First-principles data

GGA-PBE gives orthorhombic LaInO3 (Pnma) (+1.5% uniaxial strain along [010], other dimensions held) (remark: doubtful) a hole mass (harmonic mean over directions) of 1.110 m_e.

PET-MAD-S 1.6 (machine-learned potential) gives GaAl2N3 (P3m1) an elastic constant C44 of 107.4 GPa, a Poisson's ratio (Hill average) of 0.242, a Vickers hardness (empirical estimate) of 18.19 GPa, a longitudinal speed of sound in a polycrystal of 9.107 km/s, a transverse speed of sound in a polycrystal of 5.311 km/s and an elastic Debye temperature of 794.9 K.

DFT-LDA predicts that Cr3TaCN3 (P3m1) (+1.6% uniaxial strain along [0001], other dimensions held) has a density of states within about 0.2 eV of the Fermi level of 0.427 states/eV per atom.

rVV10 gives Pb2Si4CGe5 (P3m1) a density of states within about 0.4 eV of the Fermi level of 0.357 states/eV per atom.

r²SCAN+rVV10 gives GeCr2SiTe6 (R3) a largest spin moment on one atom of 3.197 μB.

SevenNet-0+D3(BJ) (machine-learned potential) gives Ba2ZrTiO6 (Fm-3m) an energy of formation of -3.29 eV per atom.

SevenNet-l3i5 (machine-learned potential) predicts that ordered Ge0.5Si0.5O2 (C2) ((001) biaxial strain, ε = +3%) has a volume of 17.2 Å³ per atom.

Measurements on unstrained HfO2 (phase not stated) find a band gap of 5.78 eV. HSE06@PBE predicts that t-HfO2 ((001) biaxial strain, ε = +2.25%) has a theoretical band gap of 6.16 eV.

DFT-LDA predicts that ordered MgS0.5Se0.5 (Cm) has a mean electron mass of 0.21 electron masses.

In experiments on LaScO3 (Pnma), the band gap is 6.0 eV (onset of optical conductivity). HSE predicts that LaScO3 (P3m1) has a theoretical smallest direct gap of 5.532 eV.

Experimentally, unstrained BiAlO3 (perovskite, R3c) has a density of 8.201 g/cm³ (from unit-cell volume). r²SCAN predicts that BiAlO3 (R3m) ((0001) biaxial strain, ε = +1.5%) has a lattice constant a of 5.450 Å, a lattice constant c of 6.695 Å, a density of 8.215 g/cm³, a mean distance to the nearest neighbour of 1.949 Å, a shortest distance from O to its first shell of neighbours of 1.875 Å and a strain normal to the (0001) plane of -0.338 %.

GGA-PBEsol predicts that a nanosheet of MoSSe (in-plane uniaxial ε = +2%, ⊥ shortest lattice translation, other dimensions kept constant) has an energy relative to the unstrained cell of 4.277 meV/atom and a uniaxial stress, positive in tension of 2.425 N/m.

GGA-PBE gives Sr2FeO3F (P4/nmm) ((001) biaxial strain, ε = +1%) a largest spin moment on one atom of 3.509 μB and a mean in-plane stress, positive in tension of 1.868 GPa.

GGA-PBE gives CuH2AsO4 (Pna21) (-0.5% uniaxial strain along [010]) a volume of 12.9 Å³ per atom.

GGA-PBE gives cubic CaZrO3 (Pm-3m) a mean electron mass of 0.53 electron masses.

Experimentally, MgS (cubic, Fm-3m) has a density of 2.68 g/cm³ (298 K). GGA-PBE predicts that B4 MgS has a density of 2.029 g/cm³, a mean distance to the nearest neighbour of 2.464 Å, a lattice constant a of 4.053 Å, a lattice constant c of 6.488 Å and a mean distance from the Mg site to its 4 nearest neighbours of 2.466 Å.

Experiment gives FePS3 (C2/m) an ordered moment of 4.52 μB (monoclinic layered, single crystal, for Fe, 2 K, single-crystal neutron diffraction). optB88-vdW gives FePS3 (C2/m) (remark: not the ground state) a largest spin moment on one atom of 3.270 μB.

RPBE gives PbSi5C6 (P31m) (remark: doubtful) a mean electron mass of 0.80 electron masses.

PET-OMat-S (machine-learned potential) predicts that YBi2FeO6 (R3) has a lowest optical phonon at the zone centre (negative if imaginary) of 74.56 cm⁻¹.

HSE06@PBE gives ordered InSe0.5S0.5 (P-3m1) a theoretical band gap of 1.23 eV.

GGA-PBEsol gives V3Mn3Sn2 (Amm2) ((001) plane strained biaxially by +1.6%, remaining dimensions unchanged) a density of states within about 0.2 eV of the Fermi level of 0.871 states/eV per atom, a spin polarisation near the Fermi level of 20.95 %, a largest spin moment on one atom of 1.597 μB, an energy relative to the unstrained cell of 6.441 meV/atom and a mean in-plane stress, positive in tension of 4.820 GPa.

GGA-PBEsol predicts that Ca2Ni6P5 (I4/mmm) (-1.5% uniaxial deformation along [001]) has a mean transverse strain of 0.454 %.

GGA-PBE predicts that Pb3Sn (R3m) has a density of states within about 0.2 eV of the Fermi level of 0.248 states/eV per atom, a mean Fermi velocity of 7.297 10⁵ m/s, a shear modulus (Hill average) of 11.33 GPa, a Young's modulus (Hill average) of 29.90 GPa, an elastic constant C11 of 44.76 GPa and an elastic constant C12 of 20.58 GPa.

rev-vdW-DF2 predicts that GeSb2S4 (R3m) (+1.5% uniaxial deformation along [11-20]) has a theoretical band gap of 0.20 eV.

rVV10 gives Ta2Si4C5 (R-3m) a lattice constant a of 3.100 Å, a lattice constant c of 45.82 Å, a density of 6.980 g/cm³, a mean distance to the nearest neighbour of 1.970 Å, a shortest distance from Si to its first shell of neighbours of 1.867 Å and a longest distance from Si to its first shell of neighbours of 1.942 Å.

GGA-PBEsol predicts that CSi2O6 (C222) has a mean electron mass of 0.61 electron masses.

mBJ gives Na2TaNbO6 (R-3) (remark: doubtful) a mean electron mass of 0.64 electron masses.

Measurements on unstrained AlAs (F-43m) find a smallest direct gap of 3.01 eV (300 K). GW (G0W0 from LDA) predicts that zinc blende AlAs (F-43m) ((110) biaxial strain, ε = -1.5%) has a theoretical smallest direct gap of 2.606 eV.

GGA-PBE predicts that ZrWO4 (Pc) has a mean distance from the Zr site to its 7 nearest neighbours of 2.169 Å.

GGA-PBEsol gives LiRhPtBi (F-43m) a mean Fermi velocity of 2.817 10⁵ m/s.

GGA-PBEsol predicts that TiIrO4 (P21/c) (-1% uniaxial deformation along [001]) has a lattice constant a of 5.502 Å, a lattice constant b of 4.648 Å, a lattice constant c of 5.402 Å, a density of 8.018 g/cm³, a mean distance to the nearest neighbour of 1.941 Å and a shortest distance from O to its first shell of neighbours of 1.934 Å.

r²SCAN+rVV10 predicts that WReSe2Te2 (P3m1) (remark: doubtful: it includes the strain energy of another functional's geometry) has an energy of formation of -0.12 eV per atom.